| Crystal | Symmetry | System | Functional | Remark | Result | experimental value |
|---|---|---|---|---|---|---|
| ordered Hf<sub>0.5</sub>Zr<sub>0.5</sub>Mo<sub>2</sub> | F-43m | at 15 GPa | DFT (PBEsol) | without LO-TO splitting | highest optical phonon frequency at Γ 383 cm⁻¹ | - |
| HfRuMoN3 | I4mm | - | MACE-MPA-0 (machine-learned potential) | doubtful: it relaxed to a cell whose proportions differ from the given one's by over 8% | lowest Γ-point phonon frequency excluding acoustic modes (imaginary reported as negative) -212.5 cm⁻¹ | - |
| V<sub>2</sub>MnCoAs<sub>2</sub> | R3m | -1.5% biaxial strain in the (11-20) plane | DFT (PBE) | - | cell length a 3.889 Å; c 18.73 Å; crystal density 7.323 g/cm3; average nearest-neighbour interatomic distance 2.330 Å; distance from manganese to the closest atom in its first coordination shell 2.262 Å; maximum distance from Mn to its first-shell neighbors 2.419 Å | - |
| Mg5ZnO6 | C2/m | +1.5% biaxial strain in the (010) plane | DFT (PBE) | - | calculated direct gap E<sub>g</sub>,dir 3.323 eV | - |
| baddeleyite-type HfO<sub>2</sub> | - | -2% uniaxial strain along [001] | optB88-vdW | - | calculated direct gap E<sub>g</sub>,dir 4.246 eV | unstrained HfO2 (monoclinic, P21/c): smallest direct gap 5.61 eV (powder, 300 K, diffuse reflectance) |
| A15 V<sub>3</sub>Sn | - | - | r2SCAN meta-GGA | - | density of states within about 0.2 eV of the Fermi energy 1.268 states/eV per atom | - |
| ErGa<sub>3</sub> | Pm-3m | at 15 GPa | WC | - | total magnetic moment per atom 0.61 μB/atom | - |
| KCr<sub>4</sub>Mn<sub>3</sub>O<sub>12</sub> | Im-3 | - | PBE+U | - | calculated lowest unoccupied minus highest occupied band energy on the Brillouin-zone sampling grid (can exceed the band gap, 0 if smaller than 0.1 eV) 0.00 eV | - |
| Hf<sub>2</sub>Ti<sub>7</sub> | Amm2 | +2% uniaxial strain along [100] | PET-OMat-S (machine-learned potential) | - | energy relative to the unstrained structure 4.672 meV atom⁻¹; uniaxial stress (tension positive) 4.001 GPa | - |
| IrCo<sub>2</sub> | C2/c | -0.75% biaxial strain in the (001) plane | MACE-MPA-0 (machine-learned potential) | - | cell volume per atom 12.1 Å³/atom | - |
| MgCdPI | P3m1 | -1% biaxial strain in the (0001) plane | HSE06 hybrid DFT | - | calculated band-gap energy 1.17 eV | - |
| L12 MnNi3 | Pm-3m | - | DFT (PBEsol) | - | total magnetic moment per atom 1.20 μB/atom | saturation moment per atom 1.015 μB (ordered, annealed 3 weeks at 470 C, extrapolated to infinite field and 0 K, specific magnetization) |